Simulation summary

In experiments on GeO2 (P42/mnm), the electronic permittivity is 4.4 (along c). In experiments on GeO2 (hexagonal, P3121), the size of the birefringence is 0.04. In experiments on GeO2 (phase not stated), the refractive index is 1.708 (at 589 nm, 4-coordinate polymorph).
Task: estimate the PBEsol+U result for pyrite-type GeO2.
Answer: direction-averaged optical dielectric constant 5.476, long-wavelength index of refraction (isotropic average) 2.340 and birefringence Δn (n_e − n_o) 0.000

Task: estimate the DFT-PBEsol result for Zr2Al3Ge (Pmm2).
Answer: B_0 109 GPa

Q: What does hybrid DFT (HSE06) give for Al1 Co2 Si1 (Fm-3m)?
A: The magnetic moment per atom is 0.3 μB/atom.

Q: What does AK13 give for NaO2Cl (Cmcm)?
A: The direction-averaged optical dielectric constant is 2.268 and the long-wavelength index of refraction (isotropic average) is 1.506.